## Nb2PdSi2 (space group Immm), +1.5% uniaxial strain along [100]
r2SCAN results
volume: 15 Å³/atom

## S₄Sn₃Sr (space group R-3m)
LAK results
volume: 27 Å³/atom

## cubic antiperovskite GeOSr₃ (space group Pm-3m)
PBEsol results
volume: 25 Å³/atom
lab value: GeOSr3 (Pnma): volume = 25.73 Å³/atom (diffraction)

## AlCoPt₂ (space group P4/mmm)
r2SCAN results
volume: 14 Å³/atom

## Cr₅Cu (space group P2/m)
PBEsol results
volume: 11 Å³/atom

## C₆MoTa₄V (space group P-3m1)
HISS results
volume: 10 Å³/atom

## TaAu (space group Cmme), at 20 GPa
LDA results
volume: 16 Å³/atom

## BaCuSbSe₃ (space group P2₁/m)
r2SCAN results
volume: 27 Å³/atom

## SiN2 (space group Pa-3), +1.5% uniaxial strain along [110]
GFN1-xTB (tight binding) results
volume: 8 Å³/atom

## Sn4S2SeTe (space group C2/m)
optPBE-vdW results
volume: 28 Å³/atom

## half-Heusler IrSbZr, (001) biaxial strain, ε = -2.4%
r2SCAN results
volume: 21 Å³/atom

## Pd3Ag (space group I4/mmm)
WC results
volume: 15 Å³/atom

## 3R-CuO₂Y, -2% [11-20] uniaxial strain
r2SCAN results
volume: 15 Å³/atom

## Ag2HfCl2Br4 (space group C2/m)
PBEsol results
volume: 28 Å³/atom

## SnSi4C5 (space group Imm2)
HSE06 results
volume: 11 Å³/atom

## BaSrAu2P2 (space group P-3m1)
PBEsol+D3(BJ) results
volume: 23 Å³/atom